Computed values

Task: estimate the PBEsol result for InGa5N6 (P3m1).
Answer: atomic volume 12 A^3/atom

Q: What does LDA give for BePbSTe (R3m)?
A: The atomic volume is 22 A^3/atom.

Q: What does LDA give for CoPdTe4 (P2/m, #10)?
A: The atomic volume is 22 A^3/atom.

Task: estimate the PBEsol result for AgPd3Zn4 (R-3m, #166) (under an applied pressure of 2 GPa).
Answer: atomic volume 14 A^3/atom

Q: What does PBEsol give for NaKMnF4 (I4mm, #107)?
A: The atomic volume is 16 A^3/atom.

Task: estimate the PBE result for SnGeSiS6 (Cc, #9).
Answer: atomic volume 26 A^3/atom

Task: estimate the rev-vdW-DF2 result for h-BN (P63/mmc) (at 1 GPa).
Answer: atomic volume 9 A^3/atom
When BN (P63/mmc) at ambient pressure is measured, the volume is 9.04 Å³/atom (diffraction).

Task: estimate the rev-vdW-DF2 result for AuInO2 (P4mm, #99).
Answer: atomic volume 14 A^3/atom

Task: estimate the PBE result for zinc-blende magnesium sulphide.
Answer: atomic volume 23 A^3/atom
Experimentally, MgS (Fm-3m) has a volume of 17.61 Å³/atom (diffraction).

Task: estimate the LDA result for AuCuSn2 (R-3, #148).
Answer: atomic volume 20 A^3/atom

Q: What does MACE-MPA-0 (machine-learned potential) give for Mg4PbP2Bi2 (P4/mmm)?
A: The atomic volume is 29 A^3/atom.

Q: What does PBE give for B2 MgAg (Pm-3m, #221)?
A: The atomic volume is 19 A^3/atom.
Experiment gives it a volume of 16.85 Å³/atom (diffraction).